formula, space group, system, functional, remark, result, observed
orthorhombic Rb2KOCl, Cmcm, "(110) face, slab thickness = 11.8 Å", r2SCAN, -, ionization potential (IP) 1.95 eV, -
monoclinic RbTi5Se8, C2/m, "neutral native Ti interstitial (Ti_{i}), cell size N_atoms = 28", PBEsol, doubtful: it relaxed to a cell whose proportions differ from the given one's by over 8%, mean density of states in a window of roughly ±0.4 eV centred on EF 0.637 states/eV per atom, -
trigonal CaMg5P4, P-3m1, -, PBEsol, -, formation enthalpy -0.81 eV atom⁻¹, -
tetragonal Bi2O2Se, I4/mmm, "Re-for-Bi substitution (Re_{Bi}), 1 in every 18 substituted", TM, -, computed HOMO-LUMO energy gap ΔEHL 0.000 eV, -
tetragonal FeSb2O6, P4_2/mnm, "(100) face, slab thickness = 7.0 Å", HISS, -, magnetization M 0.44 Bohr magnetons per atom, -
CsAsS3, Immm, -, PET-MAD-S 1.6 (machine-learned potential), -, Debye temperature ΘD from the average sound velocity 130.3 K, -
monoclinic MnSn2O2Cl2, C2/m, "2D sheet, 1 ML", HSEsol, not the ground state, magnetization M 0.71 Bohr magnetons per atom, -
triclinic InSb2Se, P-1, -, PBEsol, -, average volume per atom 30.7 A^3/atom, -
tetragonal Zr2CuS4, I4_1/amd, "Zn-for-Cu substitution (Zn_{Cu}), 1 in every 4 substituted", HSE06, -, mean density of states in a window of roughly ±0.4 eV centred on EF 0.308 states/eV per atom, -
HoVO4, I41/amd, "neutral Ho vacancy, 36-atom cell", r2SCAN0, -, computed largest energy gap near the Fermi level 1.510 eV; computed HOMO-LUMO energy gap ΔEHL 1.209 eV; M_tot per cell 23 μB; max. atomic spin moment ms 4.468 μB, undoped HoVO4 (I41/amd): band gap = 3.79 eV (optical absorption)
rhombohedral Mn2Cr3AlS8, R-3m, "neutral vacant S site (Va_{S}) (next to 1 Al, 2 Cr and 1 Mn), pure-element reservoirs, 28-atom supercell", r2SCAN+rVV10, doubtful: it includes the strain energy of another functional's geometry, energy of formation 4.13 eV, -
trigonal Fe2Co3Ge, P-3m1, "(10-10) face, slab thickness = 10.3 Å", HSE06, -, workfunction 4.28 eV, -
tetragonal MgCu2SnTe4, P-42m, "I-for-Te substitution (I_{Te}), 1 in every 16 substituted", BLYP, "doubtful: the average over energy may be far from the value at the Fermi level itself, and can even change the other way", mean density of states in a window of roughly ±0.4 eV centred on EF 0.196 states/eV per atom, -
Ru2RhCo5, P3m1, -, HSE06, -, mean density of states in a window of roughly ±0.4 eV centred on EF 0.422 states/eV per atom; degree of spin polarisation around EF -25.78 %; max. atomic spin moment ms 2.300 μB, -
monoclinic Zn3SSeTe, Pm, "Bi-for-Te substitution (Bi_{Te}) (site 1 of 2), 1 in every 4 substituted", PBEsol, doubtful, substitutional energy 1.83 eV, -
hexagonal ZrAgCu, P-6m2, "neutral vacant Zr site (Va_{Zr}), cell size N_atoms = 36", HSE06, -, mean density of states in a window of roughly ±0.4 eV centred on EF 0.565 states/eV per atom, -